With r²SCAN+rVV10, we obtain for trigonal Al₅BN₆ (P3m1, No. 156) (pressure: 2.5 GPa) a calculated direct band gap of 4.776 eV. With DFT-PBE, we obtain for chalcopyrite copper indium telluride a V/N of 31.3 Å³/atom. When it is measured, the volume is 29.33 Å³/atom (diffraction). Calculations on MgZnF4 (I41/a) with DFT-PBE yield a CBM effective mass of 0.50 m_0. Calculations on monoclinic ordered MoS₀.₂₅Se₀.₂₅Te₁.₅ (Pm, No. 6) (under uniaxial strain of -0.5% in the [010] direction) with r²SCAN+D3(BJ) yield a CBM effective mass of 0.83 m_0. Calculations on rhombohedral ordered InGa₀.₅Al₀.₅O₃ (R3, No. 146) (uniaxially strained by +2.4% along [11̄00], zero transverse strain) with MACE-MPA-0 (machine-learned potential) yield an energy relative to the unstrained structure of 6.040 meV atom⁻¹ and a uniaxial stress (tension positive) of 7.140 GPa. With LAK, we obtain for WSnHfSe6 (P3m1) (on the lattice of VSnHfSe6) an electronic DOS in a window of about ±0.2 eV centered on the Fermi energy of 0.202 states/eV per atom. Calculations on Mg3ZnS4 (R-3m) with rev-vdW-DF2 yield a ΔE_f of -1.32 eV atom⁻¹. With DFT-PBE, we obtain for zinc-blende aluminum nitride (+2% biaxial strain in (111), no Poisson relaxation) a CBM effective mass of 0.38 m_0. Calculations on monoclinic Co₄B₃ (C2/c, No. 15) (under uniaxial strain of -1.5% in the [010] direction) with DFT-PBEsol yield a calculated energy band gap of 0.00 eV. With DFT-PBEsol, we obtain for cubic ThNiSn (F4̄3m, No. 216) a lowest zone-center optical phonon frequency (negative if imaginary) of 148.1 cm-1. Calculations on orthorhombic NiCu₃ (Cmmm, No. 65) (-2.4% biaxial strain parallel to (100)) with DFT (LDA) yield an electronic DOS in a window of about ±0.2 eV centered on the Fermi energy of 0.495 states/eV per atom and a ⟨v_F⟩ of 5.053 10⁵ m/s. With PBE+D3(BJ), we obtain for monoclinic TaPtS₄ (P2/m, No. 10) a lattice parameter along the a axis of 5.486 Å, a cell length b of 3.495 Å, a c lattice constant of 5.973 Å, a density of 7.311 g/cc, an average nearest-neighbor distance of 2.425 Å and an interaxial angle β in the conventional cell of 90.49 degrees. With PET-OMat-S (machine-learned potential), we obtain for cubic Na₃NbSe₄ (I4̄3m, No. 217) an elastic constant C11 of 30.25 GPa, an elastic constant C12 of 10.79 GPa and an elastic constant C44 of -9.51 GPa. Calculations on chalcopyrite AgAlS2 (I-42d) with PET-OMAD-S (machine-learned potential) yield an elastic constant C44 of 20.47 GPa, a Voigt-Reuss-Hill Poisson ratio ν_VRH of 0.380, an aggregate compressional wave velocity V_P of 4.907 km/s, a v_t (polycrystal) of 2.158 km/s and a Θ_D (elastic) of 264.1 K. With CHGNet 0.3.0 (machine-learned potential), we obtain for NbC (P63/mmc) a V/N of 13.5 Å³/atom. In experiments on NbC (Fm-3m), the volume is 11.16 Å³/atom (diffraction). Calculations on monoclinic ordered K₁.₅Na₁.₅Au₃As₂ (Cm, No. 8) with DFT-HSE06 yield a calculated direct band gap of 0.851 eV. With DFT-PBE, we obtain for a nanosheet of LiCuBr₂ (in-plane uniaxial ε = +1%, ⊥ shortest lattice translation) (remark: doubtful: the reference from which the result counts may be unsound) an E_vac − E_VBM of 5.46 eV. With DFT-PBE, we obtain for a nanosheet of Sb₂Se₂Te (+3% in-plane biaxial strain) an average nearest-neighbor distance of 2.955 Å, a thickness t measured between outermost atomic centres of 6.786 Å, a d_min(Te–first shell) of 3.012 Å and a distance from tellurium to the furthest atom in its first coordination sphere of 3.012 Å. Calculations on EuCd (R-3m) with DFT-PBEsol (remark: doubtful) yield an electronic DOS in a window of about ±0.2 eV centered on the Fermi energy of 1.685 states/eV per atom and a spin polarisation of the electronic states near the Fermi level of 48.37 %. With PBE+U, we obtain for triclinic Cs₄FeO₃ (P1̄, No. 2) a maximum local spin moment of 3.660 μB. With DFT-PBEsol, we obtain for rhombohedral Li₂TiMoO₆ (R3, No. 146) (remark: doubtful) a CBM effective mass of 1.56 m_0. Calculations on tetragonal Pb₂TiCrO₆ (P4/mmm, No. 123) with PET-OMat-S (machine-learned potential) yield a B_0 of 156 GPa. With Tersoff (force field), we obtain for B4 zinc oxide (under uniaxial strain of +2% in the [11̄00] direction) (remark: without LO-TO splitting) a highest-frequency Γ mode without LO–TO splitting of 692 cm-1. As measured, ZnO (P63mc) has a highest zone-centre phonon of 552 cm⁻¹ (the silent B1 mode, at 10 K, by inelastic neutron scattering, on a single crystal). Calculations on Ba2TaSnO6 (P4/mmm) with MACE-MPA-0 (machine-learned potential) yield a ΔE_f of -2.70 eV atom⁻¹. Calculations on monoclinic Ru₅GeSi₂ (P2/m, No. 10) with DFT-PBEsol yield a calculated energy band gap of 0.00 eV. With GLLB-SC, we obtain for galena (lead sulfide) (+1% biaxial strain parallel to (001)) a calculated direct band gap of 1.337 eV. Experimentally, unstrained PbS (rocksalt, Fm-3m) has a smallest direct gap of 0.41 eV (300 K). Calculations on Fe2SiO4 (Fmm2) with DFT (LDA) yield a calculated energy band gap of 0.00 eV. With DFT-PBEsol, we obtain for rhombohedral LaYB₆C₆ (R3m, No. 160) (-1% biaxial strain parallel to (0001)) a strain perpendicular to the (0001) plane of 1.008 %. Calculations on hexagonal YNi₅ (P6/mmm, No. 191) (+2% biaxial strain parallel to (0001)) with DFT-PBE yield a net spin moment of 0.24 μB/atom. Calculations on Sn2Ge3SiN8 (Cm) (+1% biaxial strain in the (001) plane) with DFT-PBEsol yield a lattice parameter along the a axis of 10.40 Å, a cell length b of 6.001 Å, a c lattice constant of 6.004 Å, a density of 6.462 g/cc, an average nearest-neighbor distance of 1.958 Å and a d_min(N–first shell) of 1.901 Å. With DFT (LDA), we obtain for rhombohedral ScCdInO₄ (R3m, No. 160) (pressure: 2.5 GPa) a V/N of 13.0 Å³/atom. With r²SCAN+D3(BJ), we obtain for orthorhombic Al₃P₂As (Imm2, No. 44) (remark: doubtful: it includes the strain energy of another functional's geometry) a ΔE_f of -0.69 eV atom⁻¹.